First-principles data

Crystal & Symmetry & System & experiment & Method & Remark & Result \\
\hline
trigonal Zr$_3$NbMg$_2$C$_2$ & #164 & P3m1 order with 0% unlike pairs & - & PBEsol & - & mean density of states in a window of roughly ±0.4 eV centred on E$_F$ 0.705 states/eV per atom; maximum zone-centre vibrational frequency of the computational cell 642.2 cm-1; total energy minus that of the P3m1 configuration in which 17% of pairs are unlike -0.053 meV atom⁻¹ \\
La3Pt7Pd2 & R-3m & - & - & PBEsol & - & mean density of states in a window of roughly ±0.4 eV centred on E$_F$ 0.639 states/eV per atom; VRH shear modulus G 59.45 GPa; Hill-averaged Young's modulus 159.8 GPa; elastic stiffness coefficient c$_{11}$ 269.6 GPa; elastic stiffness coefficient c$_{12}$ 139.1 GPa; elastic stiffness coefficient c$_{13}$ 114.4 GPa \\
tetragonal Sc$_8$Fe$_3$RuPd$_4$ & #139 & at 9 GPa & - & PBEsol & - & mean density of states in a window of roughly ±0.4 eV centred on E$_F$ 0.396 states/eV per atom \\
rhombohedral MoPt$_2$Al$_4$ & #166 & on the lattice of CrPt2Al4 & - & HSE06 & - & mean density of states in a window of roughly ±0.4 eV centred on E$_F$ 0.498 states/eV per atom \\
VSn2PtSe8 & P3m1 & +0.8% uniaxial strain along [0001] & - & MS-PBEl & - & mean density of states in a window of roughly ±0.4 eV centred on E$_F$ 0.323 states/eV per atom; near-E$_F$ spin polarization 60.86 %; maximum spin magnetic moment on a single atom 1.777 μ_B \\
hexagonal V$_3$AlN$_2$ & #194 & - & - & PBEsol & - & mean density of states in a window of roughly ±0.4 eV centred on E$_F$ 0.823 states/eV per atom; VRH shear modulus G 136.0 GPa; Hill-averaged Young's modulus 339.2 GPa; elastic stiffness coefficient c$_{11}$ 399.2 GPa; elastic stiffness coefficient c$_{12}$ 139.3 GPa; elastic stiffness coefficient c$_{13}$ 132.7 GPa \\
monoclinic Ba$_2$Ir$_2$Al$_7$Tl & #10 & - & - & PBEsol & doubtful & mean density of states in a window of roughly ±0.4 eV centred on E$_F$ 0.344 states/eV per atom \\
Ti8Co7Ir & I4/mmm & at 16 GPa & - & HSE06 & - & mean density of states in a window of roughly ±0.4 eV centred on E$_F$ 0.403 states/eV per atom; near-E$_F$ spin polarization 60.90 %; maximum spin magnetic moment on a single atom 1.681 μ_B \\
orthorhombic HfCoSi & #62 & +3.6% shear strain between [001] and [100] & - & mBEEF & - & mean density of states in a window of roughly ±0.4 eV centred on E$_F$ 0.647 states/eV per atom \\
orthorhombic V$_2$TiMoS$_8$ & #25 & - & - & r²SCAN & - & mean density of states in a window of roughly ±0.4 eV centred on E$_F$ 0.375 states/eV per atom; near-E$_F$ spin polarization 21.64 %; maximum spin magnetic moment on a single atom 0.886 μ_B \\
rhombohedral W$_4$Cr$_9$ & #166 & -2.4% biaxial strain in the (0001) plane & - & rVV10 & - & mean density of states in a window of roughly ±0.4 eV centred on E$_F$ 1.099 states/eV per atom \\
monoclinic PbAs & #12 & - & - & r2SCAN-L & - & mean density of states in a window of roughly ±0.4 eV centred on E$_F$ 0.206 states/eV per atom \\
hexagonal UPt$_4$B & #191 & +1.5% biaxial strain in the (11-20) plane, other dimensions held & - & HSE06 & doubtful: the cells may be in different spin or electronic states, so their differences needn't come from the stated change & mean density of states in a window of roughly ±0.4 eV centred on E$_F$ 0.353 states/eV per atom; near-E$_F$ spin polarization 18.91 %; maximum spin magnetic moment on a single atom 2.119 μ_B; E(ε) − E(0) 3.672 meV atom⁻¹ \\
monoclinic Sn$_3$Zn$_4$SeTe$_6$ & #12 & - & - & vdW-DF-cx & - & mean density of states in a window of roughly ±0.4 eV centred on E$_F$ 0.218 states/eV per atom \\
monoclinic Zr$_6$C$_3$N$_2$ & #12 & - & - & r²SCAN & - & mean density of states in a window of roughly ±0.4 eV centred on E$_F$ 0.298 states/eV per atom \\
orthorhombic tungsten silicide & #62 & - & - & mBEEF & - & mean density of states in a window of roughly ±0.4 eV centred on E$_F$ 0.098 states/eV per atom \\
monoclinic MgAu$_2$SiS$_2$TeSe & #9 & - & - & PBEsol & - & mean density of states in a window of roughly ±0.4 eV centred on E$_F$ 0.282 states/eV per atom \\
Pd9Ni2Se & P4/mmm & on the lattice of Pd9Ni2Te & - & r²SCAN & - & mean density of states in a window of roughly ±0.4 eV centred on E$_F$ 1.203 states/eV per atom; near-E$_F$ spin polarization -43.55 %; maximum spin magnetic moment on a single atom 1.004 μ_B \\
orthorhombic Sc$_2$CoNiZn$_2$ & #51 & - & - & TPSS & - & mean density of states in a window of roughly ±0.4 eV centred on E$_F$ 0.850 states/eV per atom \\
triclinic C$_{28}$H$_{15}$N$_5$ & #2 & at 1.5 GPa & - & rVV10 & - & mean density of states in a window of roughly ±0.4 eV centred on E$_F$ 0.097 states/eV per atom \\
rhombohedral Mg$_3$IrO$_6$ & #148 & -1% biaxial strain in the (0001) plane & - & LDA & - & mean density of states in a window of roughly ±0.4 eV centred on E$_F$ 0.610 states/eV per atom \\
MgCd2Sc6Ga3 & C2/m & - & - & r²SCAN & - & mean density of states in a window of roughly ±0.4 eV centred on E$_F$ 0.651 states/eV per atom; VRH shear modulus G 41.16 GPa; Hill-averaged Young's modulus 104.6 GPa; Hill-averaged Poisson ratio 0.270; longitudinal sound speed in the polycrystalline material 5.127 km s⁻¹; aggregate shear-wave velocity V$_S$ 2.877 km s⁻¹ \\
Mn3Sn2 & Pnma & -2.25% biaxial strain in the (001) plane, other dimensions held & unstrained Mn3Sn2 (Pnma): ordered moment = 3 μB (powder, for Mn, neutron diffraction at low temperature) & HSE06 & - & mean density of states in a window of roughly ±0.4 eV centred on E$_F$ 0.375 states/eV per atom; near-E$_F$ spin polarization -14.04 %; maximum spin magnetic moment on a single atom 4.286 μ_B \\
monoclinic C$_{18}$H$_8$N$_4$Te$_2$ & #12 & - & - & r²SCAN & - & mean density of states in a window of roughly ±0.4 eV centred on E$_F$ 0.128 states/eV per atom \\